- γ-GeTe, pressure: 1 GPa: r²SCAN+rVV10 (remark: doubtful: the cell's symmetry or starting geometry may have kept it from a lower structure) onset of the high-absorption region (α ≥ 10/μm) 0.388 eV, reflectance at 589 nm 77.64 %, RI at 589 nm 3.374, optical constant k at λ = 589 nm 6.421, RI at 193 nm 1.810, optical constant k at λ = 193 nm 1.570 [observed: GeTe (R3m) at ambient pressure: refractive index 6 (polycrystal, 298 K, zero-frequency limit, electronic part only)]
- PbS (Amm2): GW (G0W0@r²SCAN) calculated band gap 0.6 eV [observed: PbS (phase not stated): band gap 0.41 eV (bulk value)]
- MnGa2BiO8 (Cmmm): r²SCAN+rVV10 (remark: doubtful: it includes the strain energy of another functional's geometry) E_form -1.6 eV per atom
- ReAu3Cu (C2/c), -1% biaxial strain in the (100) plane: HSE12s calculated band gap 0.0 eV
- BaB2PbO6 (R-3): SevenNet-0 (machine-learned potential) K0 75 GPa
- TiB (I4_1/amd): PBEsol+DMFT maximum PM-phase persistent d-shell moment 0.098 μB, largest instantaneous d-electron local moment 1.576 μB, ratio of the quasiparticle effective mass to the band mass 1.147
- FeNi5 (Cmmm), on the lattice of FePd5: r²SCAN+rVV10 magnetic moment 1.2 μ_B/atom
- ZrPtS4 (C2/m): MACE-MPA-0+D3(BJ) (machine-learned potential) E_form -0.9 eV per atom
- ordered Zn0.5Hg0.5Se (P-4m2): DFT-PBEsol VRH shear modulus G 19.45 GPa, Hill-averaged Young's modulus 52.45 GPa, elastic stiffness coefficient c11 87.21 GPa, elastic stiffness coefficient c12 33.89 GPa, elastic stiffness coefficient c13 50.25 GPa, elastic stiffness coefficient c33 75.20 GPa
- Sn3GeSi10 (R3m): SCAN+rVV10 calculated lowest direct band-gap energy E_dir 0.366 eV
- C6H6Ga2F2O4 (P-1): r²SCAN+D4 average volume per atom 10 Å³ per atom
- Ba2Cu2Cr2TeS5 (Pm): PBEsol+SOC largest single-site spin moment (m_max) 2.981 μB, largest magnitude of the atomic orbital moment μL 0.019 μB
- RuS2 (P6_3/mmc): rev-vdW-DF2 K0 56 GPa
- Fe3CoPd2Ni6 (P4mm), +1% (110) biaxial strain: HSEsol density of electronic states g(E) within roughly 0.4 eV on either side of the Fermi level 0.278 states/eV per atom, spin polarisation near the Fermi level -23.79 %, largest single-site spin moment (m_max) 3.572 μB
- ReSTe (F-43m): PET-OMAD-S (machine-learned potential) K0 85 GPa
- MgY2Te4 (R-3m), on the lattice of MgBi2Te4: PET-MAD-S 1.6+D3(BJ) (machine-learned potential) K0 28 GPa
- NiAgCu2 (P2/m): DFT-PBEsol density of electronic states g(E) within roughly 0.2 eV on either side of the Fermi level 0.521 states/eV per atom, average electron speed at the Fermi level 5.013 10⁵ m/s
- B13O2 (R-3m): DFT-r2SCAN mass per unit volume 2.588 g/cm3, ⟨dNN⟩ 1.644 Å, lattice parameter a 5.463 Å, unit-cell parameter c 12.85 Å, ⟨dNN⟩ (O site, 4-fold coordination) 1.633 Å [observed: a = 5.37, c = 12.31 Å (B4C type, rhombohedral, hexagonal axes; originally described as B7O)]
- Ti3VC2P2 (P-3m1), +3.6% uniaxial strain along [0001]: DFT-HSE06 density of electronic states g(E) within roughly 0.4 eV on either side of the Fermi level 0.349 states/eV per atom, strain energy 14.81 meV per atom, uniaxial normal stress (compression negative) 10.92 GPa
- TiAl2 (Cmmm): EAM (force field) average volume per atom 17 Å³ per atom [observed: volume 16.09 Å³/atom (diffraction)]
- CuBS2 (I-42d): DFT-PBEsol average volume per atom 14 Å³ per atom
- Hf3Br2Cl4 (P3m1), -2.25% equibiaxial strain in (0001), other strain components zero: HSE06+D3 calculated band gap 1.0 eV
- Ca2LaInCu2Se6 (Pm): DFT-HSE06 ⟨dNN⟩ (In site, 6-fold coordination) 2.798 Å
- Bi2FeScO6 (P4/mmm), same cell size and shape as Bi2FeAlO6: OFR2 magnetic moment 0.1 μ_B/atom
- TiCu3Al8 (C222), pressure: 3 GPa: DFT-r2SCAN average volume per atom 15 Å³ per atom
- Zr6N6TeS2 (P-31m): PET-MAD-S 1.6 (machine-learned potential) K0 146 GPa
- CrRhGa (P3m1): DFT-PBEsol (remark: doubtful; without LO-TO splitting) highest optical phonon frequency at Γ 267 cm^-1
- InAl2N2As (P3m1): LAK optical constant k at λ = 589 nm 2.361, RI at 193 nm 1.459, optical constant k at λ = 193 nm 1.137
- NbRu4Al3 (Cmmm), +1.6% (100) biaxial strain: TPSS density of electronic states g(E) within roughly 0.2 eV on either side of the Fermi level 0.477 states/eV per atom
- BaIr2Cd5 (Immm): DFT-r2SCAN mass per unit volume 9.444 g/cm3, ⟨dNN⟩ 2.788 Å, lattice parameter a 4.423 Å, b-axis lattice constant 8.204 Å, unit-cell parameter c 10.50 Å, average first-shell bond length around the Cd site 2.771 Å
- ordered Ga0.5Al0.5As (P3m1): DFT-PBEsol average volume per atom 23 Å³ per atom
- Ti3Pd2PtIn3 (P-62m), +1.2% uniaxial strain parallel to [0001]: DFT-r2SCAN average strain perpendicular to the loading direction -0.330 %